First-principles data

NiCuSbAs (P3m1) | PBE | density of states within about 0.2 eV of the Fermi level: 0.411 states/eV per atom | mean Fermi velocity: 6.538 10⁵ m/s
RuNi (R-3m) | SCAN | density of states within about 0.2 eV of the Fermi level: 1.095 states/eV per atom | mean Fermi velocity: 4.276 10⁵ m/s
antiperovskite Mn3GaC, in the Mn3AlC lattice | PBE | density of states within about 0.2 eV of the Fermi level: 0.739 states/eV per atom | spin polarisation near the Fermi level: -39.42 % | largest spin moment on one atom: 1.375 μB [expt.: unstrained Mn3GaC (Pm-3m): ordered moment = 1.8 μB (for Mn, neutron diffraction)]
MgGa2As2 (R-3m) | r2SCAN | density of states within about 0.2 eV of the Fermi level: 0.066 states/eV per atom
BiSmCuO4 (I4mm), +2.4% uniaxial strain along [100], other dimensions held | PBE | density of states within about 0.2 eV of the Fermi level: 0.745 states/eV per atom | spin polarisation near the Fermi level: 86.46 % | largest spin moment on one atom: 4.952 μB | energy relative to the unstrained cell: 4.744 meV/atom | uniaxial stress, positive in tension: 4.790 GPa
Zr2CSi (No. 59), under 4.5 GPa | vdW-DF-cx | density of states within about 0.2 eV of the Fermi level: 0.260 states/eV per atom
Ag6InSn (No. 123), (001) in-plane biaxial strain of -4.5% | PBEsol | density of states within about 0.2 eV of the Fermi level: 0.290 states/eV per atom | mean in-plane stress, positive in tension: -6.830 GPa
Ge2Ga2Te5 (Cm) | PBE | density of states within about 0.2 eV of the Fermi level: 0.305 states/eV per atom
Ga4NPAs2 (No. 25) | r²SCAN+rVV10 | density of states within about 0.2 eV of the Fermi level: 0.164 states/eV per atom
Co2GaAl (P4/mmm), +0.8% biaxial strain in the (100) plane | PBEsol | density of states within about 0.2 eV of the Fermi level: 0.518 states/eV per atom | mean Fermi velocity: 2.612 10⁵ m/s | energy relative to the unstrained cell: 1.214 meV/atom | mean in-plane stress, positive in tension: 2.031 GPa
BeTiCTe (No. 24) | PBE | density of states within about 0.2 eV of the Fermi level: 0.574 states/eV per atom
VTaO4 (No. 119), (110) in-plane biaxial strain of -1% | PBEsol | density of states within about 0.2 eV of the Fermi level: 0.519 states/eV per atom | spin polarisation near the Fermi level: 91.13 % | largest spin moment on one atom: 1.752 μB | energy relative to the unstrained cell: 1.720 meV/atom | mean in-plane stress, positive in tension: -1.718 GPa
PtNiGeSi (No. 6) | SCAN | density of states within about 0.2 eV of the Fermi level: 0.296 states/eV per atom
HfMo3N4 (P2/m) | WC | density of states within about 0.2 eV of the Fermi level: 0.429 states/eV per atom
WZrS4 (No. 187), in the WMoS4 lattice | PBE+rVV10L (remark: doubtful) | density of states within about 0.2 eV of the Fermi level: 0.178 states/eV per atom
B32 LiGa | PBEsol | density of states within about 0.2 eV of the Fermi level: 0.182 states/eV per atom | mean Fermi velocity: 5.398 10⁵ m/s | shear modulus (Hill average): 29.29 GPa | Young's modulus (Hill average): 72.92 GPa | elastic constant C11: 66.70 GPa | elastic constant C12: 38.15 GPa